NaBaAlS3 (Pnma): theory against experiment

Volume. Calculations give 25.08 Å³/atom with r2SCAN. Experiment gives 24.80 Å³/atom (296 K, diffraction).